DFT results

formula; space group; system; method; result; measured
Zn4HfSiO8; I-4; neutral Hf interstitial, 28-atom cell; PBEsol; maximum host-atom displacement Δr_max 1.850 Å; -
MgZnO2; Pmc21; (010) surface, 22.4 Å film; r2SCAN; CBM depth below vacuum 3.0 eV; -
WMoSe2Te2; Cm; -; HSE06@PBE; calculated band-gap energy 1.2 eV; -
MgZn2O3; Cmc21; (010) surface, 17.0 Å film; PBE; calculated direct gap E_g,dir 1.615 eV; MgZn2O3 (alloy, P63mc): band gap 3.99 eV (film, optical transmission)